crystal  symmetry  system  functional  remark  result  measured
ZrFe6Ge6  P6/mmm  +2.4% biaxial strain in the (11-20) plane  LDA (VWN)  -  density of states within about 0.4 eV of the Fermi level 0.968 states/eV per atom; spin polarisation near the Fermi level -25.63 %; largest spin moment on one atom 1.913 μB  unstrained ZrFe6Ge6 (P6/mmm): ordered moment 1.96 μB (for Fe, 2 K, powder neutron diffraction)
InGa2Al2Sb5  Imm2  +1% biaxial strain in the (100) plane  MACE-MPA-0 (machine-learned potential)  -  energy relative to the unstrained cell 1.849 meV/atom; mean in-plane stress, positive in tension 0.947 GPa  -
N4 Nb1 Ti3  Cmmm, no. 65  -  revPBE  -  density of states within about 0.2 eV of the Fermi level 0.420 states/eV per atom  -
Cd5Hg3Te8  Pm  -1.5% biaxial strain in the (010) plane  LDA  -  lattice constant a 7.739 Å; lattice constant b 4.629 Å; lattice constant c 14.69 Å; density 6.893 g/cm³; mean distance to the nearest neighbour 2.768 Å; shortest distance from Hg to its first shell of neighbours 2.768 Å  -
Al1 Fe2 In1 Sc4  Pmmm, no. 47  under biaxial strain of +2.4% in the (010) plane  revPBE  -  density of states within about 0.2 eV of the Fermi level 0.394 states/eV per atom  -
B1 lanthanum monoantimonide  -  P = 0.5 GPa  LDA (VWN)  -  computed band gap 0.0 eV  LaSb (NaCl type, Fm-3m) at ambient pressure: band gap 0 eV (a metal, no gap)
Hf1 S1 Se1  -  sheet, uniaxially strained by -0.8% along a shortest lattice vector  SevenNet-0 (machine-learned potential)  without LO-TO splitting  top optical phonon 300 cm⁻¹  -
BaSrTi2O6 (BST 50/50)  Amm2, no. 38  under biaxial strain of +3% in the (001) plane  rigid-ion Morse (force field)  doubtful  volume 13 Å³ per atom  -
ordered Ge0.25Sn0.75O  P4mm, no. 99  -  rVV10  -  density 5.751 g/cm³; mean distance to the nearest neighbour 2.215 Å; lattice constant a 3.834 Å; lattice constant c 9.680 Å; mean distance from the Ge site to its 4 nearest neighbours 2.152 Å  -
Al8 Cu3 Ru1  C2, no. 5  -  MACE-MPA-0 (machine-learned potential)  -  volume 15 Å³ per atom  -
Cd2Hg2S3Se  P3m1  -  Stillinger-Weber (force field)  -  lowest optical phonon at the zone centre (negative if imaginary) 40.29 cm⁻¹  -
SiGe  P3m1  +1.6% biaxial strain in the (0001) plane  PBE  -  strain normal to the (0001) plane -0.492 %  -
Bi2 Ca1 O6 Sn1  R-3, no. 148  under biaxial strain of -1.5% in the (0001) plane  PBE  -  strain normal to the (0001) plane 0.710 %  -
Cr2 Fe1 Te4  Fd-3m, no. 227  -  MACE-MPA-0 (machine-learned potential)  -  shear modulus (Hill average) 18.69 GPa; Young's modulus (Hill average) 48.87 GPa; elastic constant C11 61.79 GPa; elastic constant C12 32.52 GPa; elastic constant C44 22.02 GPa; Poisson's ratio (Hill average) 0.307  -
galena (PbS)  Fm-3m  -  r2SCAN  -  bulk modulus 61 GPa  bulk modulus 62.8 GPa (rocksalt (B1))
Co1 Ir1  R-3m, no. 166  uniaxial strain ∥ [0001]: +2.4%  MACE-MPA-0 (machine-learned potential)  -  energy relative to the unstrained cell 9.003 meV/atom; uniaxial stress, positive in tension 9.029 GPa  -
B1 Ga1 N1 Sb1  P-6m2, no. 187  -  vdW-DF-cx  without LO-TO splitting  top optical phonon 893 cm⁻¹  -
As1 Ge1 Nb1 O6  P312, no. 149  -  MACE-MPA-0 (machine-learned potential)  without LO-TO splitting  top optical phonon 667 cm⁻¹  -
Hf1 O6 Sn1 Sr2  I4/m, no. 87  -  LDA  -  energy of formation -3.2 eV per atom  -
Ag1 In1 Te2  P-42_1m, no. 113  -  PET-OMat-S (machine-learned potential)  without LO-TO splitting  top optical phonon 133 cm⁻¹  Ag1 In1 Te2 (I-42d): highest zone-centre phonon 168 cm⁻¹ (far-infrared reflectivity)
N2 Ti1 V1 W2  C222_1, no. 20  -  r2SCAN  -  lattice constant a 5.966 Å; lattice constant b 7.770 Å; lattice constant c 5.966 Å; density 11.88 g/cm³; mean distance to the nearest neighbour 2.075 Å; shortest distance from W to its first shell of neighbours 2.089 Å  -
B2 IrAl  -  -  r2SCAN  -  volume 13 Å³ per atom  -
InBi  Fm-3m  -  PBEsol  -  density 9.015 g/cm³; mean distance to the nearest neighbour 3.101 Å; lattice constant a 6.202 Å; mean distance from the Bi site to its 6 nearest neighbours 3.101 Å  -
Nb1 Sc1 Si2  Pmc2_1, no. 26  -  PBE  -  lattice constant a 3.731 Å; lattice constant b 5.187 Å; lattice constant c 6.787 Å; density 4.907 g/cm³; mean distance to the nearest neighbour 2.546 Å  -
K2SnO3 (potassium metastannate)  Pnma, no. 62  under biaxial strain of +3% in the (100) plane  PBEsol  -  mean in-plane stress, positive in tension 2.572 GPa  -
CaOsO3  I4/mcm  -  LDA  -  density of states within about 0.2 eV of the Fermi level 0.561 states/eV per atom  -
Co1 Fe1 Mn2  P4/mmm, no. 123  -  PBE  -  density of states within about 0.2 eV of the Fermi level 0.985 states/eV per atom; spin polarisation near the Fermi level 80.01 %; largest spin moment on one atom 2.710 μB  -
ordered Zr0.5Ti0.5Ge  Pmma, no. 51  under biaxial strain of +1% in the (001) plane  PBEsol  -  longest distance from Ti to its first shell of neighbours 3.077 Å; strain normal to the (001) plane -1.483 %  -
Pd2Cu2InSnBi2  P3m1  +1.12% shear strain between [1-100] and [0001]  PBEsol  -  computed band gap 0.0 eV  -
TiVO4  Cmmm  -  PBE  -  energy of formation -2.7 eV per atom  -
Ga1 In1 O6 Sc2  P-3m1, no. 164  under biaxial strain of -0.8% in the (0001) plane  MACE-MPA-0+D3(BJ) (machine-learned potential)  -  volume 12 Å³ per atom  -
TiZr2O6  P-3m1  -  PBEsol  -  computed smallest direct gap 2.083 eV  -